According to HSE06, La<sub>2</sub>Bi<sub>4</sub>O<sub>9</sub> [C2, #5] has a net spin moment of 0.00 μB/atom.
According to r2SCAN, Pd<sub>7</sub>Se<sub>2</sub> [P2<sub>1</sub>/c, #14] has a V/N of 15.8 Å3/atom. In experiments on it, the volume is 15.46 Å³/atom (diffraction).
At the Boltzmann equation in r2SCAN level, Zn<sub>2</sub>TaN<sub>3</sub> [Cmc2<sub>1</sub>, #36] shows a ratio of coherence conductivity κ<sub>c</sub> to total lattice thermal conductivity κ<sub>L</sub> at 300 K (BTE with the r2SCAN functional) of 0.81 %, a max-to-min anisotropy ratio of the phonon thermal conductivity at 300 K from r²SCAN BTE calculations of 1.17, a κ<sub>lat</sub> along the lowest-conductivity axis (T = 300 K, r²SCAN) of 21.4 W/(m·K), an average frequency-normalised phonon linewidth at 300 K (Boltzmann transport, r2SCAN) of 0.82 % and an isotropic average of the lattice thermal conductivity tensor at 300 K (Boltzmann transport, r2SCAN meta-GGA) of 22.82 W/(m·K).
According to HSE06, CdGa4As4Se [R3m] has a theoretical E<sub>g</sub>^dir of 1.11 eV.
According to HSE06, YScSe<sub>3</sub> [Cmcm, #63] has a theoretical VBM–CBM gap of 0.90 eV.
According to r2SCAN, with independent particles, Sc6ZnTe2 [P-62m] (gap: HSE06) has a film thickness required to reach an optical density of 3 at 193 nm of 62 nm, a film refractive index at 193 nm of 1.64 and an imaginary refractive index k of the film at 193 nm of 1.73.
According to r2SCAN, La2MgGeO6 [R-3] has a BTE-calculated LTC along the a axis at 300 K using r2SCAN of 2.82 W/(m·K), a lattice thermal conductivity along the b axis at 300 K (BTE, r2SCAN) of 2.82 W/(m·K), a c-axis lattice thermal conductivity at 300 K from the Boltzmann transport equation with r2SCAN of 3.90 W/(m·K), a cutoff MFP giving half of the total lattice thermal conductivity at 300 K by the BTE with the r2SCAN meta-GGA of 8.0 nm, a mean κ<sub>lat</sub> at 300 K with no phonon–isotope scattering (r2SCAN phonon BTE) of 3.21 W/(m·K) and a four-phonon scattering fraction for heat-carrying modes at 300 K from the Boltzmann transport equation with r2SCAN of 14.8 %.
According to r2SCAN, DyAl2Si2 [P-3m1] has a V/N of 19.9 Å3/atom. Experimentally, DyAl2Si2 (P-3m1) has a volume of 19.93 Å³/atom (diffraction).
At the Boltzmann equation in r2SCAN+U+rVV10 level, BaCoO<sub>2</sub> [P3<sub>1</sub>21, #152] shows a coherence fraction κ<sub>C</sub>/κ<sub>L</sub> at 300 K (r2SCAN+U, BTE) of 10.26 % and a mean fractional linewidth ⟨Γ/ω⟩ at T = 300 K from the r2SCAN+U phonon Boltzmann equation of 3.09 %.
According to r2SCAN+U, with HSE06's ε∞, Sr2Mn(OH)6 [P21/c] has a frequency of the highest optical mode at the Γ point (LO–TO splitting included) of 3734 1/cm and a zero-frequency birefringence of 1.37.
At the Boltzmann equation in r2SCAN level, potassium monophosphide (KP) [P2<sub>1</sub>2<sub>1</sub>2<sub>1</sub>, #19] shows a ratio of coherence conductivity κ<sub>c</sub> to total lattice thermal conductivity κ<sub>L</sub> at 300 K (BTE with the r2SCAN functional) of 16.82 %, a max-to-min anisotropy ratio of the phonon thermal conductivity at 300 K from r²SCAN BTE calculations of 1.99, a lowest directional κ<sub>L</sub> at 300 K (r2SCAN, phonon BTE) of 0.81 W/(m·K), an average frequency-normalised phonon linewidth at 300 K (Boltzmann transport, r2SCAN) of 3.18 % and an isotropic average of the lattice thermal conductivity tensor at 300 K (Boltzmann transport, r2SCAN meta-GGA) of 1.08 W/(m·K).
According to r2SCAN, barium manganese tantalate (Ba<sub>3</sub>MnTa<sub>2</sub>O<sub>9</sub>) [P-3m1, #164] has a density of 7.68 g/cm^3, a decomposition energy ΔE<sub>d</sub> (compound minus competing phases) of -52 meV/atom and an atomization energy per atom of 6.55 eV per atom. As measured, it has a density of 7.709 g/cm³ (hexagonal perovskite, ceramic, X-ray density).
At the HSE06 level, bismuth sulphate (Bi<sub>2</sub>(SO<sub>4</sub>)<sub>3</sub>) [C2/c, #15] shows a ΔH<sub>f</sub> of -1.39 eV per atom. Measurements on Bi2(SO4)3 (phase not stated) find a formation enthalpy of -607.1 kcal/mol (298 K).
According to r2SCAN, PtGe4 [Ccce] has a net spin moment of 0.00 μB/atom.
According to r2SCAN, Ni<sub>7</sub>Si [Fm-3m, #225] has a net spin moment of 0.46 μB/atom.
According to the Boltzmann equation for a metal (on r2SCAN's electron-phonon coupling, with PBEsol's spin-orbit correction), Ir<sub>3</sub>Zn [Imm2, #44] has an electron MFP at 300 K (r²SCAN, incl. SOC correction if any) of 7.3 nm, a resistivity due to phonon scattering at 300 K, calculated with the r2SCAN functional and any correction for spin-orbit interaction of 15.05 μΩ-cm, an electrical resistivity of a square nanowire 8 nm wide at 300 K (r2SCAN, with any SOC correction) of 12.8 μΩ-cm, an electron mean free time in the Drude model at 300 K of 12.2 fs, a resistivity anisotropy ρ<sub>max</sub>/ρ<sub>min</sub> (r2SCAN, with any spin-orbit correction) of 3.07 and a r2SCAN electron-phonon resistivity at 300 K in the lowest-resistivity direction, including any SOC correction of 9.35 μΩ-cm.